DFT results

compound & symmetry & theory & result & measured \\
\hline
Ba3Sb2 & Pnma & DD-r2SCANH with spin-orbit coupling & calculated bandgap 1.2 eV & - \\
TiMn3Ir4 & Cmmm & SCAN & average volume per atom 14 Å3/atom & - \\
Ba7Gd6NiTe12 & R-3 & HSE06 hybrid DFT & calculated bandgap 0.5 eV & - \\
SrCu3SbO5 & P-1 & r2SCAN meta-GGA & magnetization M 0.0 μB/atom & - \\
MnIrGe & P6_3/mmc & r2SCAN+rVV10 & magnetization M 0.0 μB/atom & - \\
Co2B & P6_222 & r2SCAN meta-GGA & maximum local magnetic moment 1.47 Bohr magnetons; μ0M 1.23 T; magnitude of the spin polarization at the Fermi level 72 %; energy gain of the FM state over the most stable alternative spin configuration 65 meV per magnetic atom & Co2B (Al2Cu type, I4/mcm): saturation moment per atom = 0.507 μB (bulk magnetic measurements); Co2B (tetragonal CuAl2-type, I4/mcm): ordered moment = 0.8 μB (for Co) \\
AgSc(TeO3)2 & P-3 & r2SCAN meta-GGA & average volume per atom 18 Å3/atom & - \\
MnTi2O6 & P4_2/mnm & HSE06 hybrid DFT & magnetization M 0.0 μB/atom & - \\